Formula, Space group, System, Functional, Remark, Highest Γ-point phonon frequency [1/cm], experiment
ZnRhF6, "R-3, No. 148", "(0001) biaxial strain, ε_∥ = +2.4%, ε_⊥ = 0", SevenNet-0 (machine-learned potential), without LO-TO splitting, 586, -
Hf2GaC, "R-3m, No. 166", -, HSE06, without LO-TO splitting, 609, -
BaScMg, "Imma, No. 74", -, GGA-PBEsol, without LO-TO splitting, 204, -
KNaAsH, "P3m1, No. 156", -, r²SCAN, without LO-TO splitting, 1984, -
MoCrB2, Amm2, -, GGA-PBEsol, without LO-TO splitting, 786, -
Si2CN4, "Aea2, No. 41", uniaxial [100] strain of +1.2%, GGA-PBEsol, without LO-TO splitting, 2307, -
NiGaP, "F-43m, No. 216", -, BLYP, without LO-TO splitting, 192, -
NaZr2BiTe2, "R-3m, No. 166", under 3 GPa pressure, HSE06, without LO-TO splitting, 210, -
NiSi2, Pnnm, on the lattice of PtSi2, MACE-MPA-0 (machine-learned potential), without LO-TO splitting, 262, -
La2AgAuIn2Ga4, C2, -, PET-OMat-S (machine-learned potential), without LO-TO splitting, 219, -
gallium orthoniobate, "F-43m, No. 216", -, HSE06, without LO-TO splitting, 1049, -
Sc2GaAlN4, "P4mm, No. 99", -, MACE-MPA-0 (machine-learned potential), without LO-TO splitting, 686, -
MgYAu2Cd2, P-3m1, "+1.5% biaxial strain in the (0001) plane, other dimensions held", HSE06, without LO-TO splitting, 224, -
Sr2HfSe4, Pbam, on the lattice of Sr2HfS4, GGA-PBEsol, without LO-TO splitting, 235, -
wurtzite indium monoarsenide, -, -, vdW-DF2, without LO-TO splitting, 184, "InAs (P63mc): highest zone-centre phonon = 217.2 cm⁻¹ (nanostructure, 78 K, Raman scattering)"
cubic antiperovskite Ca3SnO, -, uniaxial [111] strain of -4.5%, rev-vdW-DF2, without LO-TO splitting, 350, -